HSE06@PBE run on monoclinic MoWS4 (C2/m), free-standing 2D crystal, 3 layers thick finished: calculated band gap Eg = 1.55 eV [experiment: MoWS4 (alloy, P63/mmc): optical gap = 1.87 eV (1 layer, reflectance contrast at room temperature)]
mBJ run on tetragonal GaIn2AlAs4 (P-42m) finished: calculated band gap Eg = 1.17 eV